Simulation summary

compound  symmetry  system  functional  result  measured
Li2CrO4  R3  -  PBE  theoretical density 1.85 g/cm^3; energy relative to competing phases 35 meV/atom; cohesive energy (E_coh) 4.87 eV per atom  Li2CrO4 (phenacite structure, R-3): density 2.426 g/cm³
strontium metaborate  No. 82  -  r2SCAN  net spin moment 0.00 μ_B/atom  -
CsBSe₃  No. 14  -  r2SCAN  atomic volume 29.8 Å³/atom  volume 28.56 Å³/atom (diffraction)
NaNi₂SbO₆  No. 146  -  PBE  theoretical E_gap 0.49 eV  -
V₂BeB₂  No. 71  -  r2SCAN  heat of formation -0.70 eV per atom  -
GdSn₃N₅  No. 63  -  PBE  net spin moment 0.00 μ_B/atom  -
CsNaH2Se2  I4/m  -  G0W0 from r2SCAN  theoretical direct–fundamental quasiparticle gap difference (G₀W₀, electron–hole interaction neglected) 0.10 eV  -
MnPt(CN)2  I-4m2  -  r2SCAN  largest atomic magnetic moment 3.70 Bohr magnetons; saturation magnetization 0.00 T; magnitude of the spin polarisation P at the Fermi energy 0.0 %; lowest energy among non-FM spin configurations, referenced to FM -184.4 meV per magnetic atom  -
Mn4Ni4As3P  P-43m  -  r2SCAN  atomic volume 14.4 Å³/atom  -
Mn₆Ir₂N  No. 123  transition: Curie  PBE force theorem  Curie–Weiss temperature from the magnetic force theorem -1609 K  -
Pt₂SeBr₂  No. 119  -  rev-vdW-DF2  net spin moment 0.00 μ_B/atom  -
Tc4CH  Cmcm  -  r2SCAN  theoretical density 10.10 g/cm^3; energy relative to competing phases 146 meV/atom; cohesive energy (E_coh) 5.77 eV per atom; total density of states (TDOS) at EF 0.47 per eV per atom  -